{"compound": "GeS2", "system": "sheet, +1.6% biaxial strain in its plane", "method": "PBE", "strain energy per atom [meV per atom]": 3.731, "mean in-plane 2D stress (positive = tensile) [N/m]": 1.074}
{"compound": "W₄SSe₇", "space_group": "P3m1", "method": "r2SCAN+D3(BJ)", "calculated minimum direct band gap [eV]": 1.120}
{"compound": "BaCaNI", "space_group": "Pmm2", "system": "1 GPa", "method": "PBEsol", "average volume per atom [Å^3/atom]": 31.5}
{"compound": "VAl₃O₆", "space_group": "R3", "system": "under biaxial strain of +1% in the (0001) plane", "method": "PBE", "magnetic moment [μB per atom]": 0.20}
{"compound": "CdCl2", "system": "sheet", "method": "PBE+D3", "ionization potential (IP) [eV]": 8.12}
{"compound": "Cu₂ZnHfSe₄", "space_group": "I4̄", "method": "WC", "directional harmonic mean hole mass ⟨1/m_h*⟩⁻¹ [m_0]": 0.643}
{"compound": "LiSc", "space_group": "P4/mmm", "method": "PBEsol", "average volume per atom [Å^3/atom]": 22.1}
{"compound": "YNbO₄ (yttrium niobate)", "space_group": "I4̄m2", "system": "12 GPa", "measured": "YNbO4 (C2/c) at ambient pressure: volume = 12.22 Å³/atom (diffraction)", "method": "PET-MAD-S 1.6+D3(BJ) (machine-learned potential)", "average volume per atom [Å^3/atom]": 13.7}